HSE06 run on monoclinic LiAlGe2Si5As2 (C2/m, no. 12) finished: calculated electronic band gap = 0.96 eV
HSE06+D3 run on orthorhombic TaW2TcS8 (Cmcm, no. 63) finished: calculated electronic band gap = 1.03 eV
HSE06 run on orthorhombic Ba3Dy2Ag2O5Te2 (Cmc21, no. 36) (remark: 4f levels left out) finished: calculated electronic band gap = 2.64 eV
r2SCAN run on orthorhombic LuMgCrO4 (Imma, no. 74) finished: calculated electronic band gap = 2.62 eV
r2SCAN run on Y2V2O7 (Fd-3m) finished: calculated electronic band gap = 0.00 eV
HSE06 run on Nd2Zr2O7 (Fd-3m) (remark: 4f levels left out) finished: calculated electronic band gap = 5.12 eV
HSE06 run on zinc-blende ZnSe (F-43m) finished: calculated electronic band gap = 2.33 eV; vs expt.: band gap 2.6 eV (0 K)
HSE06 run on triclinic Cs2Li2TiO4 (P-1, no. 2) finished: calculated electronic band gap = 5.50 eV
HSE06 run on Lu2AlO3(PO4) (Cm) finished: calculated electronic band gap = 6.27 eV
r2SCAN run on tetragonal RaBa4Nb2O9 (I4mm, no. 107) finished: calculated electronic band gap = 0.00 eV
DD-r2SCANH with spin-orbit coupling run on chalcopyrite BeGeAs2 finished: calculated electronic band gap = 1.21 eV
PBEsol run on orthorhombic FeB (Pnma, no. 62) finished: calculated electronic band gap = 0.00 eV; vs expt.: band gap 0 eV (a metal, no gap)
G0W0 with spin-orbit coupling run on rocksalt KI finished: calculated electronic band gap = 6.27 eV; vs expt.: band gap 6.3 eV (direct)
HSE06 run on CuBeAlO3 (P3m1) finished: calculated electronic band gap = 3.77 eV
r2SCAN+rVV10 run on rhombohedral B6Sb (R-3m, no. 166) finished: calculated electronic band gap = 2.31 eV
HSE06 run on rhombohedral InAlTe2 (R3m, no. 160) finished: calculated electronic band gap = 1.49 eV
HSE06 run on rhombohedral K6CdTl6Pb6 (R-3, no. 148) finished: calculated electronic band gap = 0.41 eV
HSE06 run on tetragonal SrTiN2 (P4/nmm, no. 129) finished: calculated electronic band gap = 1.99 eV; vs expt.: band gap 1.63 eV (polycrystal, optical absorption edge)
r2SCAN run on Na2AgAl3Se6 (C2/c) finished: calculated electronic band gap = 2.50 eV
HSE06 run on tetragonal BeSnP2 (P-4m2, no. 115) finished: calculated electronic band gap = 1.18 eV
r2SCAN0 run on monoclinic HoSnF7 (P21, no. 4) (remark: 4f levels left out) finished: calculated electronic band gap = 8.99 eV
DD-r2SCANH with spin-orbit coupling run on orthorhombic In2Al3Sb5 (Cmc21, no. 36) finished: calculated electronic band gap = 1.19 eV
r2SCAN run on rhombohedral Rb12Ba6O (R-3, no. 148) finished: calculated electronic band gap = 0.00 eV
GW (G0W0 from r2SCAN) run on tetragonal Nd2LuGa5O12 (I-42d, no. 122) (remark: 4f levels left out) finished: calculated electronic band gap = 5.67 eV
HSE06 run on triclinic C29H4 (P-1, no. 2) finished: calculated electronic band gap = 0.15 eV
HSE06 run on orthorhombic Zn3AsP (Pmm2, no. 25) finished: calculated electronic band gap = 0.00 eV
r2SCAN run on orthorhombic ScAg8As (Cmcm, no. 63) finished: calculated electronic band gap = 0.00 eV
TASK run on orthorhombic AgScHfO4 (Pnma, no. 62) finished: calculated electronic band gap = 3.70 eV
HSE06 run on orthorhombic Ta9Ir8AuGa2Ge7 (Imm2, no. 44) finished: calculated electronic band gap = 1.58 eV
HSE06 run on orthorhombic CsRbHfWO3(BO3)2 (Pna21, no. 33) finished: calculated electronic band gap = 3.93 eV
r2SCAN run on rhombohedral V2Be3Si (R-3m, no. 166) finished: calculated electronic band gap = 0.00 eV
HSE06 run on orthorhombic LiGe3N4 (Aea2, no. 41) finished: calculated electronic band gap = 3.94 eV